First-principles data

crystal	space group	case	theory	result	measured
H1 I2 Rb1	I4/mcm, No. 140	-	r2SCAN+rVV10	crystallographic density D$_x$ 3.88 g/cc; decomposition energy ΔE$_d$ (compound minus competing phases) 9 meV atom⁻¹; E$_{coh}$ 2.37 eV/atom	-
rubidium tetrachloroplatinate(II)	P4/mmm, No. 123	-	r2SCAN+rVV10	magnetic moment 0.00 μB/atom	-
As1 Fe3 Se3 V3	R3m, No. 160	-	r2SCAN	formation energy per atom -0.32 eV/atom	-
YCo2SnC	Cmcm	-	r2SCAN, from the optical spectrum	free-carrier plasma frequency ω$_p$ 3.02 eV	-
AuBr2Cl	Pnnm	-	r2SCAN+rVV10	magnetic moment 0.00 μB/atom	-
FeNiCuGe	Pmmm	-	r2SCAN	site magnetic moment (max.) 2.69 Bohr magnetons; spontaneous magnetization 0.00 T; magnitude of the spin polarisation P at the Fermi energy 0.0 %; energy of the lowest non-ferromagnetic order relative to the ferromagnetic state -38.3 meV per magnetic atom	-
FeNbTe	Pnma	-	a learned potential, on a structure that the potential relaxed and DFT didn't	volume after relaxation with a machine-learning interatomic potential instead of DFT 16.25 A^3/atom; formation energy from a machine-learning potential on its own relaxed structure without DFT relaxation 0.052 eV/atom; ΔE$_{MLIP}$ vs. competing phases (MLIP-relaxed, not DFT-relaxed) 402 meV atom⁻¹	-
P2 Sr1	P2$_1$/c, No. 14	-	r2SCAN	V/N 24.5 A^3/atom	-
Au1 Sb3 Th2	P$\bar{4}$m2, No. 115	-	r2SCAN	magnetic moment 0.00 μB/atom	-
C1 Te2 Zr2	R$\bar{3}$m, No. 166	-	r2SCAN+rVV10	magnetic moment 0.00 μB/atom	-
Au2 Br6 Pt1	P$\bar{3}$1m, No. 162	-	rev-vdW-DF2	formation energy per atom -0.08 eV/atom	-
Li2YIn	Fm-3m	-	r2SCAN	formation energy per atom -0.39 eV/atom	-
BaSb2O6	P-31m	-	an independent-particle absorption spectrum (r2SCAN, shifted to HSE06's gap)	electronic contribution to the relative permittivity at the independent-particle level 3.19; Abbe value 44.7; polarization-dependent absorption edge shift 0.02 eV; theoretical blueshift of the optical absorption onset from the electronic band gap 0.53 eV	-
Ca1 Rb1 Sb1	P4/nmm, No. 129	-	G0W0 from r2SCAN (with r2SCAN's spin-orbit coupling added)	theoretical direct bandgap E$_g$,dir (G0W0 with SOC) 2.70 eV; theoretical E$_g$,dir − E$_g$ (G0W0+SOC) 0.05 eV	-
BaAg2S2	I41/amd	-	r2SCAN	V/N 26.8 A^3/atom	BaAg2S2 (P-3m1): volume = 23.97 Å³/atom (diffraction)
C1 Lu2 Sn1	P6$_3$/mmc, No. 194	-	r2SCAN+rVV10	crystallographic density D$_x$ 9.85 g/cc; decomposition energy ΔE$_d$ (compound minus competing phases) -56 meV atom⁻¹; E$_{coh}$ 5.84 eV/atom; Fermi-level density of states 0.29 per eV per atom	-
F6 Li1 Na1 Pb2	R3, No. 146	-	a switching path (energies and Berry phases in r2SCAN)	intrinsic coercive field 31.3 MV/cm	-
neodymium orthotantalate	P2$_1$, No. 4	-	PBEsol	V/N 13.2 A^3/atom	NdTaO4 (C2/c): volume = 13.12 Å³/atom (diffraction)
2H-aluminum monophosphide	-	-	PBEsol	αK_T (PBEsol, 300 K) 0.75 MPa/K; PBEsol magnitude of the mean linear thermal expansivity at T = 300 K 2.9 ppm/K	-
Ca1 Pt1 Sn1	F$\bar{4}$3m, No. 216	-	r2SCAN	magnetic moment 0.00 μB/atom	-
GaSiAsP2	Pnma	-	r2SCAN	V/N 21.1 A^3/atom	-
Cl1 H1 K2	P4/mmm, No. 123	-	r2SCAN+rVV10	formation energy per atom -1.26 eV/atom	-
Cu2ZnSiTe4	I-4	-	HSE06	theoretical bandgap energy 1.42 eV	Cu2ZnSiTe4 (stannite, I-42m): band gap = 1.47 eV (300 K, direct)
Br1 I3 K2	C2/m, No. 12	-	r2SCAN+rVV10	min ω$_{opt}$(Γ) 34 1/cm; top of the phonon spectrum at Γ with the LO–TO correction applied 171 1/cm	-
H4 Mg2 Ru1	Cmcm, No. 63	-	r2SCAN+rVV10	crystallographic density D$_x$ 3.69 g/cc; decomposition energy ΔE$_d$ (compound minus competing phases) -30 meV atom⁻¹; E$_{coh}$ 3.20 eV/atom	-
Ni3Ti-type TiPt$_3$	-	-	r2SCAN	crystallographic density D$_x$ 17.44 g/cc; decomposition energy ΔE$_d$ (compound minus competing phases) -65 meV atom⁻¹; E$_{coh}$ 6.35 eV/atom; Fermi-level density of states 0.24 per eV per atom	-
dolomite (calcium magnesium dicarbonate)	-	-	r2SCAN	modulus of rigidity (G) 48 GPa; modulus of elasticity 123 GPa	shear modulus = 45 GPa (dolomite), Young's modulus = 116.6 GPa (dolomite)
Ag1 Lu1 S2	P$\bar{3}$m1, No. 164	-	r2SCAN	magnetic moment 0.00 μB/atom	-
B1 C1 Y1	C2/m, No. 12	-	r2SCAN+rVV10	magnetic moment 0.00 μB/atom	-
ThZrN2S	P3m1	-	HSE06	theoretical bandgap energy 2.10 eV	-
TiNb3CuGe	C2	-	r2SCAN	formation energy per atom -0.28 eV/atom	-
YSBr	Pmmn	temperature: 300	Boltzmann equation in r2SCAN+rVV10	average κ$_L$ at 300 K (BTE, r2SCAN) 3.56 W/(m K); lowest directional κ$_L$ at 300 K (r2SCAN, phonon BTE) 0.71 W/(m K); κ$_L$,max/κ$_L$,min (r2SCAN+vdW, 300 K) 7.6; mean relative phonon linewidth at 300 K (dispersion-corrected r2SCAN) 1.6 %; wave-like tunneling fraction of the lattice thermal conductivity at 300 K from the Boltzmann transport equation with r2SCAN 2 %	-